DFT results

According to PBE+D3(BJ), a two-dimensional structure of monoclinic InTeI [P2_1/c] (2 layers) has an ionization energy of 5.74 eV. At the WC level, the (111) facet of cubic SrF2 (13.3 Å film) (remark: doubtful: it includes the strain energy of another functional's geometry) shows a surface energy of 0.36 J/m2. As measured, it has a surface energy of 0.356 J/m² (single crystal, (111) face, cleavage). According to DFT-HSE06, a two-dimensional structure of ordered As2S1.5Se1.5 (remark: doubtful) has an ionization energy of 5.67 eV. According to DFT-r2SCAN, the (110) facet of orthorhombic CoFeB [Fmmm] (3.6 Å film) (remark: doubtful: it includes the strain energy of another functional's geometry) has a surface energy of 2.58 J/m2. At the DFT-PBE level, hexagonal Al5Nb [P6_322] shows a volume of 16.4 Å³/atom. According to DFT-PBE, the (11-20) facet of rhombohedral CsAsF6 [R-3] (11.1 Å film) has an electron affinity of 3.48 eV. According to DFT (LDA), a neutral indium-site vacancy in spinel In2ZnO4 (28-atom cell, from the pure elements) (remark: doubtful: it includes the strain energy of another functional's geometry) has a defect formation energy of 8.81 eV. According to PBE+D3(BJ), the (100) surface of NaAlSi [P4/nmm] (8.2 Å film) has an electron affinity of 3.39 eV. According to DFT-r2SCAN, niobium at the zirconium position in cubic perovskite ZrCaO3 (25% Nb) has a lattice constant a of 4.086 Å, a mean distance from the doped site to its 6 nearest neighbours of 2.001 Å and a change in volume per atom of -2.059 %. According to SevenNet-0 (machine-learned potential), the (001) facet of MnP-type NiSi (11.3 Å film) has a surface energy of 1.44 J/m2. At the DFT-PBE level, Nb6Si2CN3 [Amm2] (remark: doubtful: the cell and its end members may not have kept one structure) shows an energy of mixing from Nb2CN and Nb2SiN in the Amm2 structure of 161.4 meV/atom. At the r2SCAN+D3(BJ) level, trigonal W4S3Se4Te [P3m1] shows a lattice constant a of 3.274 Å and a lattice constant c of 25.95 Å. According to PET-OMAD-S (machine-learned potential), tetragonal NbTiC2 [P4/mmm] has a volume of 10.5 Å³/atom. At the DFT-PBEsol level, a neutral single vacancy in Te-I (27-atom cell) (remark: doubtful) shows a mean outward shift of the defect site's first shell of neighbours of -0.610 Å. At the DFT-PBE level, tin at the antimony position (next to 1 Al and 3 Ga) in rhombohedral Al2Ga2InSb5 [R3m] (1 in 20) shows a computed gap between filled and empty levels of 0.000 eV. According to DFT-r2SCAN, the (11-20) surface of wurtzite InP [P63mc] (10.4 Å film) has a surface energy of 0.65 J/m2. In experiments on InP (F-43m), the surface energy is 0.86 J/m² (single crystal, (110) face, indentation bend fracture). At the DFT-PBEsol level, trigonal GaSc2N3 [P-3m1] shows a lattice constant a of 3.128 Å, a lattice constant c of 7.503 Å, a density of 5.267 g/cm³, a mean distance to the nearest neighbour of 2.185 Å and a shortest distance between two atoms of 2.157 Å. At the DFT-PBE level, the (001) facet of monoclinic Mo2Nb2Ta2C3 [C2/m] (7.0 Å film) (remark: doubtful: it includes the strain energy of another functional's geometry) shows a surface energy of 2.31 J/m2. According to rSCAN, a sheet of WMo2S4Se2 has an electron affinity of 4.00 eV. According to DFT-PBE, triclinic Al3Ga2InAs6 [P1] has a lattice constant a of 4.113 Å, a lattice constant b of 7.127 Å and a lattice constant c of 10.88 Å. According to DFT-PBEsol, monoclinic Al4CdZnSe8 [C2] has an energy of mixing from CdAl2Se4 and ZnAl2Se4 in the I-4 structure of 3.987 meV/atom. According to DFT-r2SCAN, the (001) facet of orthorhombic Sn4Pt [Ccce] (6.4 Å film) (remark: doubtful: it includes the strain energy of another functional's geometry) has a surface energy of 0.65 J/m2. At the DFT-r2SCAN level, SrCd [Pm-3m] shows a volume of 32.9 Å³/atom. Experiment gives SrCd (Pm-3m) a volume of 32.07 Å³/atom (diffraction). At the SevenNet-0 (machine-learned potential) level, monoclinic Ga2Zn3GeO8 [Cm] shows a volume of 11.2 Å³/atom.